Simulation summary

GGA-PBEsol gives Al4C2Ge (R3m) (at 16 GPa) a density of states within about 0.2 eV of the Fermi level of 0.349 states/eV per atom. r2SCAN meta-GGA predicts that SiC (P-6m2, #187) has a density of states within about 0.2 eV of the Fermi level of 0.259 states/eV per atom, a mean Fermi velocity of 11.47 10⁵ m/s and an energy relative to the Pmma structure of 967.6 meV/atom. TPSS predicts that Cu has a density of states within about 0.2 eV of the Fermi level of 0.293 states/eV per atom, a mean Fermi velocity of 11.10 10⁵ m/s, a shear modulus (Hill average) of 62.14 GPa, a Young's modulus (Hill average) of 165.9 GPa, an elastic constant C11 of 208.7 GPa and an elastic constant C12 of 147.4 GPa. In the lab, it shows a shear modulus of 46 GPa (99.90% pure), a Young's modulus of 120 GPa (hard drawn), a C11 of 169 GPa and a C12 of 121 GPa (fcc, single crystal). revTPSS predicts that TiN has a density of states within about 0.2 eV of the Fermi level of 0.413 states/eV per atom and a mean Fermi velocity of 7.208 10⁵ m/s. DFT-LDA gives Sn (P63/mmc, #194) (remark: doubtful) a density of states within about 0.2 eV of the Fermi level of 0.026 states/eV per atom. GGA-PBEsol predicts that LuReNiAl (F-43m, #216) ((001) biaxial strain, ε = +3.6%) has a density of states within about 0.2 eV of the Fermi level of 0.836 states/eV per atom, an energy relative to the unstrained cell of 20.46 meV/atom and a mean in-plane stress, positive in tension of 6.237 GPa. GGA-PBE predicts that LuCoNiO4 (R3m, #160) has a density of states within about 0.2 eV of the Fermi level of 0.551 states/eV per atom and a spin polarisation near the Fermi level of -79.65 %. PW91 gives MnPdCoNi5 (Pmm2) a density of states within about 0.2 eV of the Fermi level of 1.222 states/eV per atom, a spin polarisation near the Fermi level of -58.20 % and a largest spin moment on one atom of 3.380 μB. GGA-PBE gives LaRe3Si2 (P6/mmm, #191) ((0001) biaxial strain, ε = +2%) (remark: doubtful: the k-mesh, or the interpolation on it, may be too coarse) a density of states within about 0.2 eV of the Fermi level of 0.812 states/eV per atom. GGA-PBEsol predicts that TiAl2 (Cmmm) (+2% uniaxial strain along [010]) has a density of states within about 0.2 eV of the Fermi level of 0.458 states/eV per atom. GGA-PBEsol predicts that TaNbC2 (R-3m, #166) has a density of states within about 0.2 eV of the Fermi level of 0.333 states/eV per atom and a mean Fermi velocity of 7.579 10⁵ m/s. GGA-PBEsol predicts that HfZr3TiN5 (Cm, #8) (+1.2% [001] uniaxial strain) has a density of states within about 0.2 eV of the Fermi level of 0.362 states/eV per atom, an energy relative to the unstrained cell of 1.635 meV/atom and a uniaxial stress, positive in tension of 3.961 GPa. GGA-PBEsol predicts that CoPd (Pmmn, #59) (+1.5% biaxial (010) strain at constant perpendicular cell length) has a density of states within about 0.2 eV of the Fermi level of 1.146 states/eV per atom, a spin polarisation near the Fermi level of -76.68 %, a largest spin moment on one atom of 1.870 μB and a mean in-plane stress, positive in tension of 5.819 GPa. Experiment gives unstrained Co0.5Pd0.5 (alloy, Fm-3m) an ordered moment of 1.97 μB (for Co, magnetic diffuse neutron scattering). vdW-DF-C09 predicts that Ge2SbGaTe5 (P3m1, #156) has a density of states within about 0.2 eV of the Fermi level of 0.263 states/eV per atom. rev-vdW-DF2 predicts that VSn2S6 (P-3m1, #164) (under 3 GPa) (remark: doubtful: the average over energy may be far from the value at the Fermi level itself, and can even change the other way) has a density of states within about 0.2 eV of the Fermi level of 0.300 states/eV per atom. DFT-LDA predicts that Hf2Mo3N5 (I4/mmm) has a density of states within about 0.2 eV of the Fermi level of 0.464 states/eV per atom. r2SCAN meta-GGA predicts that Au2ZnSnTe4 (I-42m, #121) has a density of states within about 0.2 eV of the Fermi level of 0.122 states/eV per atom. GGA-PBEsol gives TaSi3C2Ge2 (Pm, #6) (uniaxial ε_[100] = +1.6%, ε⊥ = 0) a density of states within about 0.2 eV of the Fermi level of 0.185 states/eV per atom. RPBE gives CuZr (Cmcm) a density of states within about 0.2 eV of the Fermi level of 1.000 states/eV per atom and a mean Fermi velocity of 2.277 10⁵ m/s. PW91 predicts that Ni4InGe (P-6m2, #187) has a density of states within about 0.2 eV of the Fermi level of 0.622 states/eV per atom. r2SCAN meta-GGA gives In (I41/amd, #141) a density of states within about 0.2 eV of the Fermi level of 0.527 states/eV per atom and a mean Fermi velocity of 13.34 10⁵ m/s. DFT-LDA gives zinc-blende MoN a density of states within about 0.2 eV of the Fermi level of 0.998 states/eV per atom, a mean Fermi velocity of 3.976 10⁵ m/s and an energy relative to the WC type structure of 326.3 meV/atom. GGA-PBE gives In3Ga (Cmmm, #65) a density of states within about 0.2 eV of the Fermi level of 0.463 states/eV per atom. revPBE gives FeCoPdIr (Pmmm, #47) a density of states within about 0.2 eV of the Fermi level of 1.085 states/eV per atom, a mean Fermi velocity of 3.122 10⁵ m/s, a spin polarisation near the Fermi level of -0.53 % and a largest spin moment on one atom of 2.845 μB. LDA (VWN) gives PdNiSi (P3m1, #156) a density of states within about 0.2 eV of the Fermi level of 0.490 states/eV per atom. GGA-PBEsol predicts that Ti3WC4 (Pm-3m, #221) (constrained to the V3WC4 lattice) has a density of states within about 0.2 eV of the Fermi level of 0.301 states/eV per atom. DFT-LDA predicts that a 2D sheet of NbWS4 (isotropic in-plane strain of +2%) has a density of states within about 0.2 eV of the Fermi level of 0.422 states/eV per atom, an energy relative to the unstrained cell of 12.18 meV/atom and a mean in-plane stress, positive in tension of 3.124 N/m. GGA-PBE gives MoCoNiSi6 (Imm2, #44) a density of states within about 0.2 eV of the Fermi level of 0.276 states/eV per atom. PW91 gives AuGaTe2 (R-3m, #166) a density of states within about 0.2 eV of the Fermi level of 0.523 states/eV per atom and a mean Fermi velocity of 8.290 10⁵ m/s. DFT-LDA predicts that Fe2Co2Pd (I4mm, #107) has a density of states within about 0.2 eV of the Fermi level of 0.811 states/eV per atom, a spin polarisation near the Fermi level of -32.79 % and a largest spin moment on one atom of 2.647 μB. DFT-LDA gives Ag3Cu3Al2 (R-3m) a density of states within about 0.2 eV of the Fermi level of 0.275 states/eV per atom. GGA-PBEsol predicts that BaTi2Sb2S (P4/mmm) has a density of states within about 0.2 eV of the Fermi level of 0.920 states/eV per atom, a spin polarisation near the Fermi level of 25.27 % and a largest spin moment on one atom of 0.516 μB.